DFT results

[SevenNet-0+D3(BJ) (machine-learned potential)] B1 ZnO: mean atomic volume = 10.0 Å³ per atom [lab value: ZnO (P63mc): volume = 11.90 Å³/atom (293 K, diffraction)]
[DFT-LDA] MoWSe3Te (P3m1): mean atomic volume = 20.4 Å³ per atom